Crystal; Space group; System; Method; Remark; Highest-frequency Γ mode without LO–TO splitting [cm-1]; experiment
Fe2CoNi; P4/mmm, No. 123; -; EAM (force field); "doubtful: it relaxed to a cell whose proportions differ from the given one's by over 8%; without LO-TO splitting"; 278; -
Ba6MgAu; I4/mmm, No. 139; -; hybrid DFT (HSE06); without LO-TO splitting; 165; -
Rb2CaPbBr6; Fm-3m; -; PET-OMAD-S (machine-learned potential); without LO-TO splitting; 202; -
CrFe3; Pmmn, No. 59; -; DFT (r2SCAN); without LO-TO splitting; 306; -
C4H7I2NS2; Cc, No. 9; at 10 GPa; rVV10; without LO-TO splitting; 3197; -
Y2ScFe9; R-3m, No. 166; -; SevenNet-0 (machine-learned potential); without LO-TO splitting; 325; -
Ru3Pt2Ni; P3m1, No. 156; -; SevenNet-l3i5 (machine-learned potential); without LO-TO splitting; 255; -
RhCo; Pm-3m, No. 221; -; DFT-PBEsol; without LO-TO splitting; 202; -
Zr4Pd3Au; Pm, No. 6; -; MACE-MPA-0 (machine-learned potential); without LO-TO splitting; 163; -
Fe3CoPt4; C2/m, No. 12; -; MACE-MPA-0 (machine-learned potential); without LO-TO splitting; 213; -
CaBi2S4; R-3m, No. 166; -; PET-MAD-S 1.6+D3(BJ) (machine-learned potential); without LO-TO splitting; 284; -
SrZnSi2O6; R-3, No. 148; -; r2SCAN+D3(BJ)-ATM; without LO-TO splitting; 791; -
RbLaSe2; R-3m; -; DFT-PBEsol; without LO-TO splitting; 163; -
cinnabar-type HgSe; P3221; -; r2SCAN+D3(BJ); without LO-TO splitting; 222; HgSe (F-43m): highest zone-centre phonon 132 cm⁻¹ (far-infrared reflectivity)
Zr2Mn; I4/mmm; -; MACE-MPA-0 (machine-learned potential); without LO-TO splitting; 169; -
Pd4NiCuSn2; Pmmm, No. 47; -; hybrid DFT (HSE06); without LO-TO splitting; 215; -